First-principles data

Ba5YC6 [C2/m] by MACE-MPA-0 (machine-learned potential) -> V/N 24.6 Å³ per atom
rhombohedral Au$_{3}$Na$_{2}$CsSb$_{2}$ [R-3m] by PBEsol -> V/N 27.4 Å³ per atom
C4Cl6Ge2O4Ru [P21/c], at 3 GPa by r2SCAN+D3(BJ) -> V/N 18.4 Å³ per atom [experimental value: C4Cl6Ge2O4Ru (P21/c) at ambient pressure: volume = 22.58 Å³/atom (diffraction)]
tetragonal Fe$_{4}$V$_{3}$ [I4/mmm], under biaxial strain of +1% in the (001) plane by PBEsol (remark: doubtful) -> V/N 11.7 Å³ per atom